Simulation summary

Ag4 Ge1 Si1 Te6 [Cm]
functional: r2SCAN+D3(BJ)
calculated band gap: 0.00 eV

O2 P1 Se1 Ti4 [P-6m2]
functional: DFT (LDA)
remark: doubtful: it includes the strain energy of another functional's geometry
formation energy: -1.93 eV per atom

Al2 I1 Na1 S3 [Cm]
functional: DFT-r2SCAN
formation energy: -1.29 eV per atom

Cd1 Hg1 Te4 Zn2 [P-4m2]
functional: PBE0
calculated smallest direct gap: 1.982 eV

VZr2Se5S [Cm]
functional: HSE06+D3(BJ)
volume: 22.0 Å³ per atom

K2TaBiO6 [Fm-3m]
functional: TM
formation energy: -1.99 eV per atom

Co3 Ni1 Rh2 Ti2 [Fmmm], -1.2% uniaxial strain along [001]
functional: DFT-r2SCAN
longest distance from Co to its first shell of neighbours: 2.583 Å
mean transverse strain: 0.399 %

CaMg2NP [P4/mmm]
functional: DFT-PBEsol
elastic constant C33: 178.2 GPa
elastic constant C44: 59.46 GPa
Poisson's ratio (Hill average): 0.174
longitudinal speed of sound in a polycrystal: 8.084 km/s
transverse speed of sound in a polycrystal: 5.080 km/s
elastic Debye temperature: 656.3 K

HfZrTi2Ni4Ge4 [Pm]
functional: DFT-PBEsol
hole mass (harmonic mean over directions): 0.720 m_e
shear modulus (Hill average): 88.37 GPa
Young's modulus (Hill average): 223.2 GPa
highest zone-centre vibration of the computed cell: 293.9 cm⁻¹
energy of mixing from HfTiNi2Ge2 and ZrTiNi2Ge2 in the R3m structure: 0.115 meV/atom
Poisson's ratio (Hill average): 0.263

BaPdInAl [R3m]
functional: DFT-r2SCAN
remark: doubtful
resistivity times mean free path, ρλ (along c): 27.51 10⁻¹⁶ Ω m²

Al1 B3 Ga1 N5 [R3m], at 10 GPa
functional: DFT-r2SCAN
lowest optical phonon at the zone centre (negative if imaginary): 127.7 cm⁻¹
mean lattice thermal conductivity at 300 K: 67.58 W/(m K)
lattice thermal conductivity across the c axis at 300 K: 88.52 W/(m K)
mean lattice thermal conductivity at 300 K with a single isotope of each element: 72.23 W/(m K)

Cd1 Cu1 O4 V1 [Cmcm]
functional: r2SCAN+D3(BJ)
volume: 12.3 Å³ per atom
measured: volume 12.72 Å³/atom (diffraction)